Calculations on tetragonal Rb$_{3}$Zn$_{4}$GaF$_{12}$ (I4mm) with r²SCAN+rVV10 yield a volume per atom of 13.5 Å³/atom.
With hybrid DFT (HSE06), we obtain for RbHgF3 (Pnma) a volume per atom of 18.7 Å³/atom. Experimentally, RbHgF3 (Pm-3m) has a volume of 17.86 Å³/atom (diffraction).